- zinc-blende GaN [F-43m], at 1.5 GPa: HSE06@PBE calculated direct gap E_g,dir 2.814 eV; vs experiment: GaN (zincblende, F-43m) at ambient pressure: band gap 3.3 eV (direct)
- BaPbSn2O6 [Amm2], -4.5% biaxial strain in the (100) plane: HSE06@PBE calculated direct gap E_g,dir 4.172 eV
- InGaAlN3 [P3m1]: rSCAN calculated direct gap E_g,dir 1.233 eV
- In3GaP2As2 [P-4m2]: HSE calculated direct gap E_g,dir 0.581 eV
- rock-salt RbH [Fm-3m], (001) in-plane biaxial strain of -0.75%: vdW-DF-cx calculated direct gap E_g,dir 2.937 eV; vs experiment: unstrained RbH (Fm-3m): optical gap 4.91 eV (at an unstated temperature, by optical transmission)
- In2GaAlN4 [P21]: AM05 calculated direct gap E_g,dir 0.853 eV
- wurtzite AlAs [P63mc]: GW (G0W0 from PBE) calculated direct gap E_g,dir 2.467 eV; vs experiment: AlAs (cubic, F-43m): smallest direct gap 2.95 eV
- SiO2 [C2221], +2% strain applied along the [001] axis: WC calculated direct gap E_g,dir 5.705 eV; vs experiment: unstrained SiO2 (P42/mnm): optical gap 8.75 eV (single crystal, 290 K, optical absorption threshold)
- Sb2O5 [P21/c], at 10 GPa: GGA-PBEsol calculated direct gap E_g,dir 0.716 eV
- Nb3N5 [Cmcm], +1.2% strain applied along the [100] axis: GGA-PBE calculated direct gap E_g,dir 1.042 eV
- ordered Cd0.5Zn0.5S [P3m1], (0001) in-plane biaxial strain of -1.5%: r²SCAN calculated direct gap E_g,dir 1.756 eV
- ordered AlP0.5As0.5 [P3m1], (0001) in-plane biaxial strain of +1.5%: GW (G0W0 from PBE) calculated direct gap E_g,dir 2.842 eV
- zinc-blende GaAs [F-43m], -0.75% biaxial strain in the (110) plane: DFT-LDA calculated direct gap E_g,dir 0.472 eV; vs experiment: unstrained GaAs (sphalerite, F-43m): band gap 1.42 eV (298 K)
- ordered Ge0.5Si0.5O2 [Cmmm], (001) in-plane biaxial strain of -0.8%: GW (G0W0 from PBE) calculated direct gap E_g,dir 5.182 eV
- InGaAl2O6 [R3]: revPBE calculated direct gap E_g,dir 3.006 eV
- TiSiC2 [P3m1], (0001) in-plane biaxial strain of -1.5%: HSE calculated direct gap E_g,dir 2.204 eV
- ordered Si0.5Ge2.5N4 [Pm], ε_biax = +1.6% in the (001) plane, all other strains zero: RPBE calculated direct gap E_g,dir 2.374 eV
- Li3AuO [Pm-3m]: GGA-PBE calculated direct gap E_g,dir 0.942 eV
- GeSnO3 [Amm2]: LAK calculated direct gap E_g,dir 2.998 eV
- La2O3 [P6/mmm], initial structure: P-62m: GGA-PBE calculated direct gap E_g,dir 2.069 eV; vs experiment: La2O3 (C-form, Ia-3): optical gap 5.6 eV (film, onset of strong absorption, UV absorption edge)
- InGa3N4 [P3m1], -1% uniaxial strain along [0001]: HSE06@PBE calculated direct gap E_g,dir 1.931 eV; vs experiment: In0.25Ga0.75N (alloy, wurtzite, P63mc): band gap 2.71 eV (film, spectroscopic ellipsometry)
- ordered Ga1.5In0.5O3 [Cm]: HSE06@PBE calculated direct gap E_g,dir 3.302 eV; vs experiment: Ga1.5In0.5O3 (alloy, monoclinic beta-Ga2O3 type (dominant), C2/m): band gap 4.55 eV (film)
- K2TaNbO6 [P4mm]: GGA-PBEsol calculated direct gap E_g,dir 2.357 eV
- NaCl-type AgI, ε_biax = +1.6% in the (001) plane, all other strains zero: HSE06@PBE calculated direct gap E_g,dir 3.414 eV; vs experiment: unstrained AgI (wurtzite, P63mc): band gap 2.8 eV (300 K)
- ordered CdS0.5Se0.5 [P3m1]: GW (G0W0 from PBE) calculated direct gap E_g,dir 1.550 eV
- trigonal Mg3As2: GGA-PBE calculated direct gap E_g,dir 0.978 eV; vs experiment: Mg3As2 (cubic, Ia-3): band gap 2.6 eV
- SiGe [P3m1], +0.75% biaxial strain in the (0001) plane: mBJ calculated direct gap E_g,dir 1.488 eV
- BiAsO4 [I-4], at 1 GPa: GGA-PBEsol calculated direct gap E_g,dir 3.226 eV
- La2LuAlO6 [C2/m]: optB88-vdW calculated direct gap E_g,dir 3.890 eV
- In6TeSSe4, sheet, uniaxial ΔL/L_0 = +1.6% along the in-plane direction orthogonal to a shortest lattice vector: GGA-PBEsol calculated direct gap E_g,dir 1.402 eV
- ordered Zr0.5Ti0.5O2 [P-4m2]: GGA-PBE calculated direct gap E_g,dir 2.370 eV; vs experiment: Zr0.5Ti0.5O2 (alloy, Pbcn): band gap 3.65 eV (diffuse reflectance at room temperature)
- InGa2P3 [I-4m2], (110) in-plane biaxial strain of +1.5%: PBE+D3 calculated direct gap E_g,dir 1.200 eV